1. GeBr2 (R-3m): r²SCAN volume 30.9 Å³ per atom [observed: GeBr2 (P21/c): volume = 30.49 Å³/atom (diffraction)]
2. half-Heusler HfCoBi (F-43m), (100) surface, no spin: r²SCAN+rVV10 surface energy 2.04 J/m²
3. Lu2O3 (Ia-3): r²SCAN energy of formation -3.84 eV per atom [observed: formation enthalpy = -1878.2 kJ/mol (298.15 K)]
4. Zn2AgTlO4 (I-42m): r²SCAN net moment 0.00 μB per atom